Cd₇Si in P4/mmm, uniaxial [001] strain of -0.5% | DFT-PBEsol | V/N: 20.4 A^3/atom
rock-salt TiN in Fm3̄m | AM05 | V/N: 9.4 A^3/atom [measured: volume 9.49 Å³/atom (diffraction)]
Sn₂Pb₇Si in R3m | DFT-PBE | V/N: 39.9 A^3/atom
wurtzite InSb | DFT-PBE | V/N: 36.5 A^3/atom [measured: InSb (F-43m): volume 33.98 Å³/atom (diffraction)]
tetragonal SrTiO₃ in I4/mcm | DFT-PBEsol | V/N: 11.8 A^3/atom [measured: volume 11.84 Å³/atom (diffraction)]
WReS₂Te₂ in P3m1 | rev-vdW-DF2 | V/N: 21.4 A^3/atom
Fe₃PtB₄ in Pm | DFT-PBEsol | V/N: 8.4 A^3/atom
TiAlN2 in P-4m2 | WC | V/N: 11.3 A^3/atom